Calculated properties

ZnTe (F-43m) was studied in HSE06, where its computed minimum direct energy gap equals 2.154 eV. Experimentally, it has a band gap of 2.26 eV.

Ag1 La1 Li2 P2 (P-3m1) (ε_[0001] = +3%, uniaxial) was studied in evGW0@r²SCAN, where its computed minimum direct energy gap equals 0.687 eV.

Within M05, pseudocubic Si3P4 (P-43m) is found to have a computed minimum direct energy gap of 1.883 eV.

Within WC, Ti2Pt2GeSn (R3m) is found to have a computed minimum direct energy gap of 1.119 eV.

Ag2 Br2 Hg1 I2 (P1) (+0.75% equibiaxial strain in (010)) was studied in revM11, where its computed minimum direct energy gap equals 6.689 eV.

filled beta-cristobalite-type CsTaN2 was studied in N12-SX, where its computed minimum direct energy gap equals 3.278 eV. When it is measured, the band gap is 2.2 eV (powder, diffuse reflectance).

ordered Ga0.75Al0.25As0.75P0.25 (R3m) was studied in r²SCAN, where its computed minimum direct energy gap equals 1.286 eV.

Within LDA, Br1 Li4 N1 (R-3m) is found to have a computed minimum direct energy gap of 2.006 eV.

Within HSE06, ordered Sr0.5Ca0.5F2 (I41/amd) is found to have a computed minimum direct energy gap of 9.095 eV.

Within HSE06, Li2 O1 (P42/mnm) (+1% equibiaxial strain in (001)) is found to have a computed minimum direct energy gap of 5.036 eV.

GaBNP (P3m1) (at 6 GPa) was studied in HSE06, where its computed minimum direct energy gap equals 1.584 eV.

ordered Rb0.5Na0.5MgP (P4mm) (in the unit cell of KNaMg2P2) was studied in HSE06, where its computed minimum direct energy gap equals 2.262 eV.

Within RS-DDH, WMo2STe3Se2 (Cm) (+1.5% biaxial strain in the (001) plane) is found to have a computed minimum direct energy gap of 1.545 eV.

Cd1 Pb4 S1 Te4 (R-3m) was studied in r²SCAN, where its computed minimum direct energy gap equals 0.995 eV.

CaZn2As2 (P-3m1) was studied in RS-DDH, where its computed minimum direct energy gap equals 0.975 eV.

Al1 As1 Ga2 P2 (I-4m2) (pressurized to 4 GPa) was studied in HSE06, where its computed minimum direct energy gap equals 2.347 eV.

Ca2 O7 Ta2 (P-1) was studied in r²SCAN+rVV10, where its computed minimum direct energy gap equals 4.800 eV.

Within LDA, BaAlSnH (P3m1) is found to have a computed minimum direct energy gap of 1.167 eV.

kesterite Cu2ZnSnSe4 (I-4) (pressurized to 4.5 GPa) was studied in evGW0@r²SCAN, where its computed minimum direct energy gap equals 0.428 eV. In the lab, Cu2ZnSnSe4 (I-4) at ambient pressure shows a band gap of 1.0 eV.

Mg1 Se1 Te2 Zn2 (Imm2) (sheared by +4.5% between the [100] and [010] axes) was studied in TASK, where its computed minimum direct energy gap equals 3.147 eV.

Ba1 Mg2 N2 (P-3m1) was studied in HSE06, where its computed minimum direct energy gap equals 2.345 eV.

Within HSE06, Bi1 O6 Sb1 Sr1 (P312) (ε_[11-20] = -1.5%, uniaxial) is found to have a computed minimum direct energy gap of 3.501 eV.

Be1 S2 Se2 Zn3 (Amm2) was studied in PBEsol+D3(BJ), where its computed minimum direct energy gap equals 1.931 eV.

tetragonal SrC2 (-3% equibiaxial strain in (001)) was studied in SCAN0, where its computed minimum direct energy gap equals 4.562 eV.